First-principles data

formula, space group, system, method, remark, result, expt.
KScZr2O6, "Amm2, no. 38", -, WC, -, computed band gap 3.39 eV, -
CuPt-ordered InGaSb2, -, (0001) plane strained biaxially by -2.4%, GGA-PBE, -, volume 31.8 Å³ per atom, -
Pt4SiGe3, Pm, -0.5% biaxial strain in the (010) plane, GGA-PBEsol, -, "density of states within about 0.2 eV of the Fermi level 0.244 states/eV per atom; energy relative to the unstrained cell 0.520 meV/atom; mean in-plane stress, positive in tension -1.022 GPa", -
SiGe, P3m1, at 1 GPa, GGA-PBEsol, without LO-TO splitting, highest zone-center phonon 485 cm⁻¹, "Si0.5Ge0.5 (diamond-type random alloy, Fd-3m): highest zone-centre phonon = 490 cm⁻¹ (film, 300 K, Raman scattering)"
Cd2Hg2SeTe3, "Cm, no. 8", -, GGA-PBE, -, shortest distance from Hg to its first shell of neighbours 2.769 Å; longest distance from Hg to its first shell of neighbours 2.861 Å, -
Pt10Tl2AsP, "Pmmm, no. 47", -, GGA-PBEsol, -, density of states within about 0.4 eV of the Fermi level 0.252 states/eV per atom; shear modulus (Hill average) 59.09 GPa; Young's modulus (Hill average) 162.6 GPa, -
CsKZnSe2, "P-4m2, no. 115", -, MACE-MPA-0 (machine-learned potential), -, volume 33.9 Å³ per atom, -
antiperovskite Sc3AlC, "Pm-3m, no. 221", -, SevenNet-0 (machine-learned potential), -, formation energy -0.66 eV per atom, -
MgCdZn2O4, "Pm, no. 6", (001) plane strained biaxially by -1.6%, HSE06@PBE, -, computed smallest direct gap 2.257 eV, -
TiZrSe4, "Imma, no. 74", -, PBE+rVV10L, -, formation energy -1.20 eV per atom, -
IrPt3Si4, Pm, on the lattice of IrNi3Si4, GGA-PBEsol, -, density of states within about 0.2 eV of the Fermi level 0.184 states/eV per atom, -
rhombohedral perovskite KNbO3, -, -, AM05, doubtful, hole mass (harmonic mean over directions) 1.741 m_e, -